Crystal & Space group & System & experiment & Theory & Remark & Result \\
\hline
NiSi & C2/m, monoclinic & lattice fixed to that of PtSi & - & HSE06 hybrid DFT & - & density of electronic states g(E) within roughly 0.2 eV on either side of the Fermi level 0.365 states/eV per atom; Fermi velocity averaged over the Fermi surface 8.679 10⁵ m/s \\
Ti2GaO & R3m & - & - & HISS & - & density of electronic states g(E) within roughly 0.2 eV on either side of the Fermi level 0.479 states/eV per atom; Fermi velocity averaged over the Fermi surface 2.987 10⁵ m/s \\
CoNi3 & R-3m, rhombohedral & - & CoNi3 (alloy, Fm-3m): ordered moment 1.9 μB (for Co, neutron diffuse scattering) & MS-PBEl & - & density of electronic states g(E) within roughly 0.2 eV on either side of the Fermi level 0.990 states/eV per atom; Fermi velocity averaged over the Fermi surface 3.674 10⁵ m/s; spin polarization around the Fermi energy -69.52 %; maximum site-projected spin moment 1.816 μ_B \\
V2WMoSi4 & Pmm2, orthorhombic & - & - & TPSS & - & density of electronic states g(E) within roughly 0.2 eV on either side of the Fermi level 0.679 states/eV per atom \\
KFePb2O6 & R3, rhombohedral & - & - & GGA-PBEsol & not the ground state & density of electronic states g(E) within roughly 0.2 eV on either side of the Fermi level 0.268 states/eV per atom; spin polarization around the Fermi energy 7.27 %; Voigt–Reuss–Hill shear modulus 29.17 GPa; VRH Young's modulus 77.90 GPa; elastic tensor component C11 164.6 GPa; elastic tensor component C12 100.8 GPa \\
Ti2AuZn & I4/mmm, tetragonal & lattice fixed to that of Ti2PdZn & - & r2SCAN meta-GGA & - & density of electronic states g(E) within roughly 0.2 eV on either side of the Fermi level 1.016 states/eV per atom; Fermi velocity averaged over the Fermi surface 4.132 10⁵ m/s; ħω_p (directional average) 5.825 eV; in-plane Drude plasma frequency 6.306 eV; c-axis Drude plasma frequency 4.720 eV; direction-averaged ρλ 6.936 10⁻¹⁶ Ω m² \\
ZnInF6 & R-3 & +5.4% shear strain between [0001] and [1-100] & - & TM & - & density of electronic states g(E) within roughly 0.2 eV on either side of the Fermi level 0.925 states/eV per atom \\
HfPtAgCu & I-4m2, tetragonal & - & - & HSE06 hybrid DFT & - & density of electronic states g(E) within roughly 0.2 eV on either side of the Fermi level 0.288 states/eV per atom; Fermi velocity averaged over the Fermi surface 4.398 10⁵ m/s \\
SrGaN & P4/nmm & - & - & DFT-LDA & - & density of electronic states g(E) within roughly 0.2 eV on either side of the Fermi level 0.169 states/eV per atom \\
Y2CuGe & Amm2, orthorhombic & - & - & r2SCAN-L & - & density of electronic states g(E) within roughly 0.2 eV on either side of the Fermi level 0.709 states/eV per atom; Fermi velocity averaged over the Fermi surface 2.440 10⁵ m/s \\
Ba2CaNbS6 & C2/m, monoclinic & - & - & r2SCAN-L & - & density of electronic states g(E) within roughly 0.2 eV on either side of the Fermi level 0.865 states/eV per atom \\
SrAs3 & C2/m, monoclinic & lattice fixed to that of SrP3 & - & GGA-PBEsol & - & density of electronic states g(E) within roughly 0.2 eV on either side of the Fermi level 0.073 states/eV per atom \\
Si3C & Imm2, orthorhombic & -3% biaxial strain parallel to (001) & - & DFT-LDA & - & density of electronic states g(E) within roughly 0.2 eV on either side of the Fermi level 0.209 states/eV per atom; strain energy Es 16.99 meV atom⁻¹; mean biaxial stress (tension positive) -6.380 GPa \\
Ta2CrTiMn2 & C2/m & on the lattice of Ta2CrMn2Co & - & r2SCAN meta-GGA & - & density of electronic states g(E) within roughly 0.2 eV on either side of the Fermi level 0.851 states/eV per atom \\
rocksalt ZrN & Fm-3m, cubic & +3% strain applied along the [111] axis & - & vdW-DF3-opt1 & - & density of electronic states g(E) within roughly 0.2 eV on either side of the Fermi level 0.333 states/eV per atom; Fermi velocity averaged over the Fermi surface 9.800 10⁵ m/s; strain energy Es 10.44 meV atom⁻¹; σ (uniaxial, tension positive) 9.598 GPa \\
Nb2WAl3 & R-3m, rhombohedral & - & - & GGA-PBEsol & - & density of electronic states g(E) within roughly 0.2 eV on either side of the Fermi level 0.631 states/eV per atom; Voigt–Reuss–Hill shear modulus 94.08 GPa; VRH Young's modulus 239.9 GPa; elastic tensor component C11 288.6 GPa; elastic tensor component C12 126.7 GPa; elastic tensor component C13 113.2 GPa \\
YGaH6 & R-3m, rhombohedral & - & - & revTPSS & - & density of electronic states g(E) within roughly 0.2 eV on either side of the Fermi level 0.077 states/eV per atom \\
LaMg3 & P63/mmc, hexagonal & - & - & HSE06 hybrid DFT & - & density of electronic states g(E) within roughly 0.2 eV on either side of the Fermi level 0.756 states/eV per atom \\
Si3Ge2Sn & P3m1, trigonal & -2.4% strain applied along the [0001] axis & - & DFT-LDA & - & density of electronic states g(E) within roughly 0.2 eV on either side of the Fermi level 0.052 states/eV per atom \\
VMo & Cmmm, orthorhombic & - & - & WC & - & density of electronic states g(E) within roughly 0.2 eV on either side of the Fermi level 0.851 states/eV per atom; Fermi velocity averaged over the Fermi surface 5.303 10⁵ m/s \\
GeSiC & P3m1, trigonal & -3% strain applied along the [0001] axis & - & r2SCAN meta-GGA & - & density of electronic states g(E) within roughly 0.2 eV on either side of the Fermi level 0.164 states/eV per atom; σ (uniaxial, tension positive) -7.807 GPa \\
MgHfIrZn & F-43m & - & - & WC & - & density of electronic states g(E) within roughly 0.2 eV on either side of the Fermi level 0.554 states/eV per atom; Fermi velocity averaged over the Fermi surface 4.877 10⁵ m/s \\
TiNbMo & Imma & - & - & WC & - & density of electronic states g(E) within roughly 0.2 eV on either side of the Fermi level 1.137 states/eV per atom \\
V6B3C & Amm2, orthorhombic & lattice fixed to that of Mo6B3C & - & HSE12 & - & density of electronic states g(E) within roughly 0.2 eV on either side of the Fermi level 0.234 states/eV per atom \\